When zirconium niobium nitride (Zr2Nb3N5) (R-3m) (under 3 GPa pressure) is calculated with LDA (remark: doubtful), the mean density of states in a window of roughly ±0.2 eV centred on E_F is 0.455 states/eV per atom. We ran r²SCAN+rVV10 on indium gallium sulfide (InGa3S4) (P3m1) ((0001)-plane biaxial strain: -1%) and found that its hole effective mass m_h* harmonically averaged over directions is 0.470 m_0, its E(ε) − E(0) is 2.169 meV per atom and its mean in-plane stress σ_∥ (positive = tensile) is -1.447 GPa. When Zr4Co7Ge6 (Im-3m) (+1% uniaxial strain along [110]) is calculated with PET-OMAD-S (machine-learned potential), the E(ε) − E(0) is 1.159 meV per atom and the uniaxial normal stress (compression negative) is 2.653 GPa. When 8H-carborundum (P63mc) ((10-10)-plane biaxial strain: -0.8%) is calculated with PBEsol, the computed bandgap is 1.6 eV. When unstrained SiC (8-layer polytype, P63mc) is measured, the band gap is 2.8 eV (optical). We ran B3PW91 on cadmium mercury sulfide (Cd3HgS4) (P3m1) (with the lattice vectors of Cd3HgSe4) and found that its computed direct gap E_g,dir is 1.435 eV. We ran PET-OMat-S (machine-learned potential) on Ti3CN (R-3) and found that its stiffness matrix element C44 is 118.4 GPa. When indium aluminum antimonide (InAlSb2) (P3m1) ((0001)-plane biaxial strain: +2.4%) is calculated with HSE06, the computed direct gap E_g,dir is 0.588 eV. We ran LDA on cesium manganese phosphide (CsMn2P2) (I4/mmm) (moments aligned ferromagnetically) and found that its mean density of states in a window of roughly ±0.4 eV centred on E_F is 0.651 states/eV per atom, its spin polarization around the Fermi energy is -61.55 % and its largest atomic spin magnetic moment is 1.989 μB. When CsMn2P2 (I4/mmm) is measured, the ordered moment is 2.94 μB (for Mn, at 3.5 K, by neutron diffraction, on a powder). When lithium hafnium oxide (Li8HfO6) (R-3) is calculated with PET-MAD-S 1.6+D3(BJ) (machine-learned potential), the mean atomic volume is 9 Å³ per atom. We ran rVV10 on ZrPtS4 (C2/m) (+1.6% uniaxial strain along [001], other dimensions held) and found that its hole effective mass m_h* harmonically averaged over directions is 0.835 m_0, its E(ε) − E(0) is 1.560 meV per atom and its uniaxial normal stress (compression negative) is 1.442 GPa. When magnesium cadmium selenide (MgCdSe2) (P3m1) is calculated with PET-OMat-S (machine-learned potential), the min. optical phonon freq. at Γ (imag. as negative) is 46.78 1/cm. We ran PBEsol on thortveitite-type scandium pyrosilicate and found that its G_VRH is 72.78 GPa, its E_VRH is 190.7 GPa, its VRH Poisson's ratio is 0.310, its longitudinal sound velocity v_l (polycrystalline) is 8.811 km/s and its shear sound speed (polycrystalline) is 4.626 km/s. In experiments on Sc2Si2O7 (C2/m), the Young's modulus is 229 GPa (beta (type C), ceramic, 300 K, nanoindentation).